The (100) surface plane of tetragonal Pb2SnSe3 in I4/mmm (4.3 Å thick film) was studied in HSE, where its theoretical electronic band gap equals 1.93 eV. Experimentally, Pb2SnSe3 (alloy, Fm-3m) has a band gap of 0.1 eV (film, doped, 2 K, infrared Landau-level magneto-spectroscopy).
The (110) surface of SnSe2 in I-42d (8.2 Å film) was studied in GGA-PBEsol, where its theoretical electronic band gap equals 1.12 eV. When bulk SnSe2 (phase not stated) is measured, the band gap is 1.0 eV (single crystal, indirect, forbidden transitions, optical absorption).
Within GGA-PBEsol, the (100) surface plane of orthorhombic HfSnO4 in Cmmm (13.5 Å thick film) is found to have a theoretical electronic band gap of 1.48 eV.
Within HSE06@PBE, the (0001) surface plane of α-quartz beryllium fluoride (5.2 Å thick film) is found to have a theoretical electronic band gap of 9.54 eV.